## tetragonal Hg2Mg5S7 (I-4m2, no. 119)
hybrid DFT (HSE06) results
calculated band gap: 2.05 eV

## Li4B4TeSSe6 (P1)
DFT (r2SCAN) results
calculated band gap: 2.30 eV

## monoclinic CdSr4O5 (C2/m, no. 12)
hybrid DFT (HSE06) results
calculated band gap: 3.89 eV

## tetragonal Ge3SnSe2Te2 (P4mm, no. 99), -1.6% strain applied along the [110] axis
WC results
calculated band gap: 0.27 eV

## Co5Ni3Pt2 (Amm2), +6.75% shear strain between [010] and [001]
r2SCAN+rVV10 results
calculated band gap: 0.00 eV

## orthorhombic CO2 (carbon dioxide) (Pbcn, no. 60), at 2 GPa
r2SCAN+D3(BJ)-ATM results
calculated band gap: 7.42 eV

## tetragonal W2AuAl (I4/mmm, no. 139)
hybrid DFT (HSE06) results
calculated band gap: 0.00 eV

## α-N (Pa-3), -3.6% uniaxial strain along [110]
DD-RSH-CAM results
calculated band gap: 14.88 eV
observed: N2 (Pa-3): optical gap 8.5 eV (film, 6 K, VUV absorption)